First-principles data

formula & symmetry & system & functional & result & experimental value \\
\hline
FeCoRhZn & F-43m & - & r2SCAN meta-GGA & crystallographic density D$_{x}$ 9.45 g/cm³; signed distance to the hull of all other phases (positive above) 104 meV/atom; E$_{coh}$ 4.30 eV atom⁻¹; DOS at E$_{F}$ 0.50 per eV per atom & - \\
triclinic CsCO$_{2}$N$_{4}$ & P$\bar{1}$ & - & r2SCAN meta-GGA & calculated band gap 1.66 eV & - \\
tetragonal NdPS$_{4}$ & I4$_{1}$/acd & - & r2SCAN meta-GGA & enthalpy of formation -1.26 eV atom⁻¹ & - \\
orthorhombic LiCaAs & Pnma & - & DFT (PBE) & crystallographic density D$_{x}$ 3.25 g/cm³; signed distance to the hull of all other phases (positive above) -112 meV/atom; E$_{coh}$ 3.23 eV atom⁻¹ & - \\
monoclinic EuSbO$_{4}$ & P2/c & U: 5, valence: 3 & r2SCAN+U, with Eu³⁺ and U = 5 eV & position of the highest occupied 4f level (r2SCAN+U) -3.5 eV; energy position of the first unoccupied 4f state from r²SCAN+U 2.3 eV & - \\
famatinite Cu$_{3}$SbS$_{4}$ & I$\bar{4}$2m & - & r2SCAN+rVV10 & magnetic moment 0.00 Bohr magnetons per atom & - \\
trigonal CsCu$_{3}$Se$_{2}$ & P$\bar{3}$m1 & - & r2SCAN+rVV10 & magnetic moment 0.00 Bohr magnetons per atom & - \\
ArCaCl2 & R-3m & - & r2SCAN+rVV10 & crystallographic density D$_{x}$ 2.04 g/cm³; signed distance to the hull of all other phases (positive above) 32 meV/atom; E$_{coh}$ 3.31 eV atom⁻¹ & - \\
Zr2Cr3Si3H & P4/nmm & - & r2SCAN meta-GGA & V/N 14.2 Å^3/atom & - \\
tetragonal TaCo$_{2}$B$_{4}$ & P4$_{2}$/nmc & - & r2SCAN meta-GGA & bulk modulus B$_{0}$ 314 GPa & - \\
orthorhombic Cr$_{2}$VWO$_{8}$ & Imm2 & - & r2SCAN+U & magnetic moment 0.58 Bohr magnetons per atom & - \\
rhombohedral magnesium hexafluorozirconate & R$\bar{3}$ & - & r2SCAN meta-GGA & magnetic moment 0.00 Bohr magnetons per atom & - \\
monoclinic FrSb$_{3}$F$_{10}$ & C2/m & - & r2SCAN meta-GGA & calculated smallest valence-to-conduction band separation at the same k-point 2.51 eV & - \\
hexagonal lanthanum vanadate & P6$_{2}$22 & - & r2SCAN meta-GGA & crystallographic density D$_{x}$ 3.93 g/cm³; signed distance to the hull of all other phases (positive above) 68 meV/atom; E$_{coh}$ 6.55 eV atom⁻¹ & - \\
cubic Cs$_{2}$LaCl$_{6}$ & Fm$\bar{3}$m & - & r2SCAN+U & magnetic moment 0.11 Bohr magnetons per atom & - \\
tetragonal Pb$_{5}$O$_{4}$S & P4/nmm & - & DD-r2SCANH with spin-orbit coupling & calculated band gap 2.05 eV & - \\
SrPtSi & P213 & - & r2SCAN meta-GGA & crystallographic density D$_{x}$ 7.48 g/cm³; E$_{coh}$ 5.14 eV atom⁻¹; DOS at E$_{F}$ 0.17 per eV per atom & - \\
orthorhombic TaRe$_{2}$B & Pnma & - & DFT (PBE) & crystallographic density D$_{x}$ 17.66 g/cm³; signed distance to the hull of all other phases (positive above) 21 meV/atom; E$_{coh}$ 7.93 eV atom⁻¹; DOS at E$_{F}$ 0.29 per eV per atom & - \\
monoclinic FeSc$_{2}$CrN$_{4}$ & C2 & element: Fe & r2SCAN+U+V & mean Hubbard parameter U from r2SCAN linear-response calculations 5.24 eV; mean extended Hubbard parameter V for metal–ligand pairs (r2SCAN, linear response) 0.63 eV & - \\
orthorhombic Li$_{2}$CdGeS$_{4}$ & Pmn2$_{1}$ & - & HSE06 hybrid DFT & calculated smallest valence-to-conduction band separation at the same k-point 3.51 eV & band gap 3.15 eV \\
tetragonal Cs$_{3}$Cl$_{4}$ & P4/mmm & - & DFT (PBE) & crystallographic density D$_{x}$ 2.53 g/cm³; signed distance to the hull of all other phases (positive above) 24 meV/atom; E$_{coh}$ 2.85 eV atom⁻¹ & - \\
Ra2SrMoO6 & Fm-3m & - & HSE06 hybrid DFT & calculated smallest valence-to-conduction band separation at the same k-point 3.49 eV & - \\
K2LiBO3 & C2 & - & DFT (PBE) & V/N 14.1 Å^3/atom & volume 13.66 Å³/atom (diffraction) \\
rhombohedral Cs$_{3}$Au$_{3}$As$_{2}$ & R$\bar{3}$m & - & mBJ & calculated E$_{g}$^dir − E$_{g}$ (mBJ) 0.05 eV & - \\
monoclinic KTa(PO$_{4}$)$_{2}$ & C2/m & - & HSE06 hybrid DFT & calculated smallest valence-to-conduction band separation at the same k-point 5.11 eV & - \\
CsTiO2 & I-4 & - & r2SCAN+U & magnetic moment 0.25 Bohr magnetons per atom & - \\
tetragonal BaHgF$_{4}$ & I4/mcm & - & HSE06 hybrid DFT & calculated band gap 4.33 eV & - \\
cubic Fe$_{6}$InAlH$_{2}$ & Fm$\bar{3}$m & - & r2SCAN meta-GGA & enthalpy of formation -0.01 eV atom⁻¹ & - \\
trigonal CsRb$_{3}$(CN$_{2}$)$_{2}$ & P$\bar{3}$m1 & - & r2SCAN meta-GGA & magnetic moment 0.00 Bohr magnetons per atom & - \\
tetragonal RbMn$_{2}$AsTe & I4mm & - & r2SCAN+rVV10 & largest local moment 4.04 μB; magnetic polarization J 0.00 T; energy of the lowest non-ferromagnetic order relative to the ferromagnetic state -383 meV per magnetic atom & - \\
cubic Rb$_{2}$NaInBr$_{6}$ & Fm$\bar{3}$m & - & HSE06 hybrid DFT & calculated band gap 3.13 eV & - \\
cubic perovskite cesium calcium bromide & Pm$\bar{3}$m & start: r²SCAN & GW (G₀W₀@r2SCAN) & calculated band gap 7.29 eV & - \\